First-principles data

* Ba$_4$CaCu$_2$Fe$_4$F$_{28}$ (No. 5): DFT-HSE06 calculated bandgap energy 2.01 eV
* GaCr$_2$O$_6$ (No. 136): DFT-HSE06 calculated bandgap energy 0.00 eV
* cubic double perovskite Ba$_2$DyOsO$_6$: DFT-HSE06 (remark: 4f levels left out) calculated bandgap energy 1.88 eV
* ZnNiP2O7 (P-1): DFT-HSE06 calculated bandgap energy 5.54 eV
* Rb$_2$VBr$_2$Cl$_4$ (No. 139): DFT-HSE06 calculated bandgap energy 1.91 eV
* Ag2ZnSnS4 (I-4): DFT-HSE06 calculated bandgap energy 1.64 eV
* BaRh$_2$SnGe (No. 107): DFT-HSE06 calculated bandgap energy 0.00 eV
* Gd2O2IBr (P4mm): r²SCAN+rVV10 calculated bandgap energy 3.48 eV
* Ba$_2$LaOsO$_6$ (No. 225): DFT-HSE06 calculated bandgap energy 1.95 eV
* MnV$_2$O$_6$ (No. 162): DFT-HSE06 calculated bandgap energy 1.66 eV [experiment: MnV2O6 (C2/m): band gap 1.31 eV (powder, diffuse reflectance)]
* monoclinic Li4HfIrO6 (C2): DFT-HSE06 calculated bandgap energy 1.49 eV
* BaSrCoWO6 (R3m): r²SCAN+U calculated bandgap energy 2.54 eV